Calculated properties

Crystal & Symmetry & Case & Functional & Remark & Result & measured \\
\hline
CaSn2Br6 & C2/m & sheet, 2 layers & rVV10 & - & ionization energy 6.59 eV & - \\
Mg6Sc6Zr2Ti & Fmmm & - & r2SCAN & - & volume 23.0 Å³ per atom & - \\
monoclinic YNbO4 & - & - & r2SCAN0 & - & theoretical widest gap near the Fermi level 6.379 eV; theoretical gap between filled and empty levels 6.379 eV & band gap 4.4 eV (transmittance) \\
MgRuCo2C (magnesium ruthenium cobalt carbide) & P4/mmm, tetragonal & - & PBEsol & - & density of states within about 0.4 eV of the Fermi level 0.960 states/eV per atom; spin polarisation near the Fermi level -41.08 %; largest spin moment on one atom 0.834 μB & - \\
intermetallic Fe2Ni5 (11-20) surface & R-3m, rhombohedral & 3.7 Å thick film & PBEsol & - & mean distance to the nearest neighbour 2.334 Å; distance between the film's outermost nuclei 2.351 Å; shortest distance between two atoms 2.268 Å & - \\
NaInSb (sodium indium antimonide) & P1, triclinic & neutral point defect V_In (9-fold site), cell size N_atoms = 36 & SCAN+rVV10 & - & theoretical gap between filled and empty levels 0.000 eV & - \\
SrB2C2 & I4/mcm & - & RPA@r2SCAN & - & formation energy -0.38 eV per atom & - \\
Y2CuSe & Cmcm & - & HSE06 & doubtful: it includes the strain energy of another functional's geometry & formation energy -1.14 eV per atom & - \\
HfZrO4 & I41md & neutral Hf vacancy, 24-atom cell & r2SCAN & doubtful: the cell isn't fully relaxed & net spin moment of the cell 4 μB; largest spin moment on one atom 0.795 μB & - \\
intermetallic Ru3RhAl4 & I4/mmm, tetragonal & neutral point defect V_Rh, cell size N_atoms = 40 & r2SCAN+SOC & - & density of states within about 0.4 eV of the Fermi level 0.559 states/eV per atom & - \\
RuRh2Pt & I4/mmm & (100) surface, 5.7 Å film & r2SCAN & - & surface energy 2.68 J/m² & - \\
ZrP (zirconium phosphide) & R3m, rhombohedral & neutral point defect V_P (site 1 of 2), 28-atom host supercell, P-rich regime & HSE06 & doubtful: it includes the strain energy of another functional's geometry & formation energy 3.96 eV & - \\